[r²SCAN-L] trigonal Gd2CN2O2 (P-3m1, trigonal): magnetic moment = 2.00 μB per atom
[HSE06 hybrid DFT] FeCoPt (Pnma), on the lattice of FeCoNi: density of states within about 0.4 eV of the Fermi level = 0.368 states/eV per atom, spin polarisation near the Fermi level = -34.26 %, largest spin moment on one atom = 3.319 μB
[rVV10] monoclinic Tl2Te5 (C2/c, monoclinic): density of states within about 0.4 eV of the Fermi level = 0.413 states/eV per atom
[MACE-MPA-0 (machine-learned potential)] orthorhombic Sc5Sb4S (Immm, orthorhombic): volume = 24.1 Å³ per atom
[PET-OMat-S (machine-learned potential)] trigonal In2Ag3 (P-3m1, trigonal): volume = 21.9 Å³ per atom
[r2SCAN meta-GGA] Cd5HgO6 (C2/m), +1.6% biaxial strain in the (001) plane: lattice constant a = 5.921 Å, lattice constant b = 10.23 Å, lattice constant c = 5.745 Å, density = 8.739 g/cm³, mean distance to the nearest neighbour = 2.351 Å, shortest distance from Cd to its first shell of neighbours = 2.317 Å
[PET-OMat-S (machine-learned potential)] tetragonal Fe7Mn (I4/mmm, tetragonal): shear modulus (Hill average) = 82.21 GPa, Young's modulus (Hill average) = 207.9 GPa, elastic constant C11 = 269.4 GPa, elastic constant C12 = 62.27 GPa, elastic constant C13 = 109.5 GPa, elastic constant C33 = 223.8 GPa
[r2SCAN meta-GGA] trigonal YGeTaO6 (P312, trigonal), under biaxial strain of -3% in the (0001) plane, other dimensions fixed: electron effective mass = 0.77 electron masses
[DFT (PBEsol)] GdMnSi (P4/nmm): magnetic moment = 3.08 μB per atom; vs measured: saturation moment per atom = 1.667 μB (magnetisation)
[EAM (force field)] monoclinic Ni3Pt5Co2 (C2/m, monoclinic): shear modulus (Hill average) = 59.99 GPa, Young's modulus (Hill average) = 165.1 GPa, Poisson's ratio (Hill average) = 0.376, longitudinal speed of sound in a polycrystal = 4.266 km/s, transverse speed of sound in a polycrystal = 1.903 km/s, elastic Debye temperature = 273.8 K
[HSE06 hybrid DFT] rhombohedral AuBa2P (R3m, rhombohedral): volume = 37.6 Å³ per atom
[DFT (PBEsol)] tetragonal Rh4MoTi5 (P4/mmm, tetragonal) (remark: without LO-TO splitting): highest zone-center phonon = 310 cm⁻¹
[DFT (PBEsol)] HfZrNiCo (F-43m), on the lattice of HfZrRuCo: elastic constant C12 = 101.3 GPa, elastic constant C44 = 38.36 GPa, largest spin moment on one atom = 0.540 μB, Poisson's ratio (Hill average) = 0.363, longitudinal speed of sound in a polycrystal = 4.218 km/s, transverse speed of sound in a polycrystal = 1.956 km/s
[HSE06 hybrid DFT] orthorhombic Ag2TlRbTe2 (Pnnm, orthorhombic), P2/m ordering, 75% unlike pairs: volume = 33.2 Å³ per atom
[PET-OMat-S (machine-learned potential)] triclinic Al3B3N3P2As (P1, triclinic) (remark: without LO-TO splitting): highest zone-center phonon = 1020 cm⁻¹
[HSE06 hybrid DFT] 2H-NiSrO3, uniaxial [1-100] strain of -1.5%: theoretical smallest direct gap = 3.314 eV, hole mass (harmonic mean over directions) = 3.302 m_e, energy relative to the unstrained cell = 1.407 meV/atom, uniaxial stress, positive in tension = -2.550 GPa